First-principles data

Calculations on InSb3STe5 (Cm) with r²SCAN yield an average electron effective mass of 0.20 m_e. Calculations on LiAlC4N4 (P-43m) with r²SCAN yield an average electron effective mass of 1.92 m_e. With GLLB-SC, we obtain for trigonal K<sub>2</sub>CaSe<sub>2</sub> (P-3m1, trigonal) ((10-10) biaxial strain, ε<sub>∥</sub> = +1.6%, ε<sub>⊥</sub> = 0) an average electron effective mass of 0.33 m_e. With AK13, we obtain for rhombohedral GaCrB<sub>2</sub>O<sub>6</sub> (R-3, rhombohedral) (+0.75% strain applied along the [0001] axis) (remark: doubtful) an average electron effective mass of 4.61 m_e. With vdW-DF, we obtain for triclinic C<sub>26</sub>H<sub>12</sub>S<sub>8</sub> (P-1, triclinic) (remark: doubtful) an average electron effective mass of 3.14 m_e. Calculations on trigonal Ga<sub>3</sub>In<sub>5</sub>Te<sub>8</sub> (P3m1, trigonal) with PBEsol (remark: doubtful: the gap is so narrow that the bands may be inverted) yield an average electron effective mass of 0.07 m_e. Calculations on C3H7PO2 (P-1) (at 4 GPa) with r²SCAN+D3(BJ) yield an average electron effective mass of 3.49 m_e. Calculations on tetragonal CaTiO3 (I4/mcm) (-1.5% uniaxial strain along [001]) with r²SCAN (remark: doubtful) yield an average electron effective mass of 0.80 m_e. Calculations on trigonal MgCa<sub>2</sub>BaSi<sub>2</sub>O<sub>8</sub> (P-3m1, trigonal) with PBEsol yield an average electron effective mass of 0.42 m_e. With r²SCAN+rVV10, we obtain for triclinic CH<sub>3</sub>N<sub>3</sub>O<sub>2</sub>S (P-1, triclinic) (+3% strain applied along the [001] axis) an average electron effective mass of 5.56 m_e. Calculations on rhombohedral Al<sub>3</sub>GaMg<sub>2</sub>O<sub>8</sub> (R3m, rhombohedral) with r²SCAN yield an average electron effective mass of 0.37 m_e. With MS-PBEl, we obtain for BaCdS2O8 (R-3) an average electron effective mass of 0.65 m_e. With r²SCAN, we obtain for tetragonal Mg<sub>4</sub>RbSb<sub>3</sub> (P4/mmm, tetragonal) an average electron effective mass of 0.38 m_e. With r²SCAN, we obtain for rhombohedral CaGeC<sub>2</sub>O<sub>6</sub> (R-3, rhombohedral) an average electron effective mass of 1.10 m_e. With r²SCAN, we obtain for rhombohedral Sc<sub>4</sub>ZnAs<sub>4</sub>S (R3m, rhombohedral) an average electron effective mass of 3.91 m_e. Calculations on LiCd2GaS4 (I-4) (+4.5% biaxial strain in the (001) plane) with PBEsol+D3(BJ) yield an average electron effective mass of 0.20 m_e. Calculations on orthorhombic C<sub>10</sub>H<sub>6</sub>As<sub>4</sub>Te<sub>4</sub> (Fmmm, orthorhombic) with HSE06+D3(BJ) (remark: doubtful) yield an average electron effective mass of 0.41 m_e. Calculations on trigonal ZrLiNaF<sub>6</sub> (P312, trigonal) (lattice parameters set to NaLiTiF<sub>6</sub> values) with OFR2 (remark: doubtful) yield an average electron effective mass of 5.35 m_e. With r²SCAN, we obtain for dolomite MgCaC<sub>2</sub>O<sub>6</sub> (remark: doubtful: two programs disagree under PBEsol) an average electron effective mass of 1.66 m_e. Calculations on trigonal Mg<sub>7</sub>SnS<sub>6</sub>Se<sub>2</sub> (P3m1, trigonal) with r²SCAN yield an average electron effective mass of 1.16 m_e. With r²SCAN+D3(BJ), we obtain for 2H-zinc sulphide ([1-100]–[11-20] shear strain: +1.2%) an average electron effective mass of 0.20 m_e. In experiments on unstrained ZnS (P63mc), the electron mass is 0.28 m_e (experimental value quoted from Madelung's 1992 compilation). Calculations on Föppl-structure lithium peroxide (+0.75% strain applied along the [1-100] axis) with GLLB-SC yield an average electron effective mass of 1.00 m_e. Calculations on orthorhombic SnTiLi<sub>8</sub>O<sub>8</sub> (Amm2, orthorhombic) with LDA yield an average electron effective mass of 0.75 m_e. With PBEsol, we obtain for Na4ZnSb2 (R-3m) an average electron effective mass of 0.16 m_e. With r²SCAN+D3(BJ), we obtain for monoclinic Bi<sub>2</sub>Cd<sub>3</sub>S<sub>2</sub>Cl<sub>8</sub> (C2/m, monoclinic) an average electron effective mass of 0.80 m_e. Calculations on CO2 (P42/mnm) (at 2 GPa) with r²SCAN+D3(BJ) yield an average electron effective mass of 0.76 m_e. With r²SCAN, we obtain for MgGaScSe2STe (#1) (cell parameters taken from MgGaAlSe2STe) an average electron effective mass of 0.61 m_e. With r²SCAN+D3(BJ), we obtain for monoclinic C<sub>28</sub>H<sub>22</sub>O<sub>2</sub>S<sub>4</sub> (P2<sub>1</sub>/c, monoclinic) an average electron effective mass of 2.88 m_e. With PBEsol, we obtain for monoclinic Cd<sub>2</sub>AgCu<sub>3</sub>Si<sub>2</sub>Se<sub>4</sub>Te<sub>4</sub> (C2, monoclinic) (lattice parameters set to Cu<sub>3</sub>AgCd<sub>2</sub>Si<sub>2</sub>S<sub>4</sub>Te<sub>4</sub> values) an average electron effective mass of 0.09 m_e. Calculations on NaAlTe2 (P-3m1) with LDA yield an average electron effective mass of 0.30 m_e. With N12, we obtain for rhombohedral PbGa<sub>2</sub>BaO<sub>6</sub> (R-3, rhombohedral) an average electron effective mass of 0.43 m_e. With r²SCAN-L, we obtain for tetragonal BiLa<sub>2</sub>Na<sub>2</sub>Cl<sub>5</sub> (I4/mmm, tetragonal) (remark: doubtful: the gap is so narrow that the bands may be inverted) an average electron effective mass of 0.19 m_e.